Calculated properties

At the PET-OMat-S (machine-learned potential) level, MgAuP (space group P6₃/mmc, no. 194) shows a formation enthalpy of -0.30 eV/atom.
At the r2SCAN+D3(BJ) level, Ca₆SO₂Cl₆ (space group P-31m, no. 162) shows a m_e* of 0.83 m_0.
According to MACE-MPA-0+D3(BJ) (machine-learned potential), PtZr₂S₃Se₃ (space group R3, no. 146) has a lowest optical phonon frequency at Γ (imaginary shown as negative) of 45.98 cm^-1.
According to r2SCAN+rVV10, TiMo₃S₂Te₆ (space group P3m1, no. 156) has an average volume per atom of 24.0 Å³ per atom.
As measured, unstrained Mo2S3 (P21/m) has a volume of 16.48 Å³/atom (diffraction). According to PET-MAD-S 1.6 (machine-learned potential), molybdenum sesquisulfide (space group P2₁/m, no. 11) (+2.25% isotropic strain within the (001) plane) has an average volume per atom of 17.1 Å³ per atom.
At the DFT (PBEsol) level, NaLiZnO₂ (space group P3m1, no. 156) (ε_[0001] = -2.4%, uniaxial) shows a m_e* of 0.27 m_0.
At the r2SCAN+D3(BJ) level, NaAlSe2 (space group I-42d) (remark: doubtful: it includes the strain energy of another functional's geometry) shows a formation enthalpy of -1.22 eV/atom.
At the DFT (PBEsol) level, Ruddlesden-Popper strontium orthostannate (space group I4/mmm, no. 139) (ε_[110] = -1%, uniaxial) shows a strain energy of 0.752 meV/atom and a tension-positive uniaxial stress of -1.543 GPa.